First-principles data

When the CuAg4(110) surface (space group No. 123) (8.0 Å thick film) is calculated with r²SCAN, the average nearest-neighbour interatomic distance is 2.737 Å, the separation of the film's two opposite outermost atomic planes is 6.149 Å and the min. internuclear distance is 2.572 Å.
When the neutral aluminum self-interstitial in Al2Ru3La5 (space group No. 199) (40-atom cell, μ_i = μ_i(pure element)) is calculated with r²SCAN (remark: doubtful), the ΔE_f is 1.79 eV.
We ran r²SCAN on the (110) surface of Mn3Ni2 (space group P4/mmm) (7.8 Å film) and found that its net magnetic moment μ is 2.68 Bohr magnetons per atom.
We ran PET-OMat-S (machine-learned potential) on nickel incorporated on the palladium sublattice (12-fold site) in Pd5La3Si (space group No. 12) (1-in-20 replacement) and found that its ΔE_sub is 0.93 eV.
When A15 AuZr3 is calculated with PBEsol, the volume is 20.2 Å³/atom. In the lab, it shows a volume of 20.64 Å³/atom (diffraction).
When the BiAsS3(001) surface (space group No. 62) (13.0 Å thick film) is calculated with HISS, the computed band gap is 1.82 eV.
We ran optB88-vdW on the (100) surface of GaAl2As3 (space group Pmn21) (12.1 Å film) and found that its ionization energy is 5.39 eV.
We ran r2SCAN+rVV10 on the (100) surface plane of magnesium titanium trioxide (MgTiO3) (space group No. 2) (15.1 Å thick film) and found that its ionization energy is 5.83 eV.
When the L12 Pd3Fe(311) surface (3.5 Å thick film) is calculated with PBEsol+SOC, the N(E) within ~0.2 eV of E_F is 0.895 states/eV per atom, the highest spin moment of any atom is 3.331 μB and the maximum absolute m_orb over all atomic sites is 0.116 μB.
When Hg4SeTe3 (space group No. 31) is calculated with HSE06, the computed electronic gap between occupied and empty levels is 0.046 eV.
We ran r2SCAN+rVV10 on TaW3Se5Te3 (space group P3m1) and found that its lattice parameter a is 3.422 Å and its c-axis lattice parameter is 26.97 Å.
We ran r2SCAN+rVV10 on copper incorporated on the nickel sublattice in Ni3Mg2As (space group No. 166) (1-in-12 replacement) and found that its N(E) within ~0.4 eV of E_F is 0.471 states/eV per atom.
We ran PBEsol on the SnAu3Sb2(100) surface (space group No. 139) (4.0 Å thick film) (remark: doubtful) and found that its workfunction is 4.47 eV.
We ran GAM on the ZrScGe(001) surface (space group No. 129) (7.5 Å thick film) and found that its N(E) within ~0.2 eV of E_F is 0.735 states/eV per atom.
When Al8Ca3Ba (space group No. 160) is calculated with r²SCAN, the N(E) within ~0.4 eV of E_F is 0.476 states/eV per atom.
When TiNbGe2Si2 (space group C2) is calculated with r²SCAN, the min. internuclear distance is 2.552 Å.